## LaYAl₂O₆ (P4/mmm), uniaxial [001] strain of +1.6%, laterally clamped
SevenNet-l3i5 (machine-learned potential) results
remark: without LO-TO splitting
highest-frequency Γ mode without LO–TO splitting: 744 1/cm

## GaP (gallium(III) phosphide) (P6₃mc), using the InP cell parameters
PET-OMat-S (machine-learned potential) results
remark: without LO-TO splitting
highest-frequency Γ mode without LO–TO splitting: 264 1/cm
measured: unstrained GaP (zincblende, F-43m): highest zone-centre phonon = 365 cm⁻¹ (quoted experimental phonon frequency)

## ordered Mg₀.₅Zn₀.₅ (P6̄m2)
PBEsol results
remark: without LO-TO splitting
highest-frequency Γ mode without LO–TO splitting: 302 1/cm

## Ti₂CSi (Pmmn)
PET-OMat-S (machine-learned potential) results
remark: without LO-TO splitting
highest-frequency Γ mode without LO–TO splitting: 639 1/cm

## Pb₆SSe₃Te₂ (Pm)
PET-OMAD-S (machine-learned potential) results
remark: without LO-TO splitting
highest-frequency Γ mode without LO–TO splitting: 164 1/cm

## Ge2SSe3 (C2)
SevenNet-0 (machine-learned potential) results
remark: without LO-TO splitting
highest-frequency Γ mode without LO–TO splitting: 328 1/cm

## Ca₄SbBiO (I4mm)
LDA results
remark: without LO-TO splitting
highest-frequency Γ mode without LO–TO splitting: 362 1/cm

## zinc-blende gallium antimonide (F4̄3m), under biaxial strain of +1.6% in the (110) plane
LDA results
remark: without LO-TO splitting
highest-frequency Γ mode without LO–TO splitting: 222 1/cm
measured: GaSb (F-43m): highest zone-centre phonon = 226 cm⁻¹ (by Raman scattering, on a bulk sample)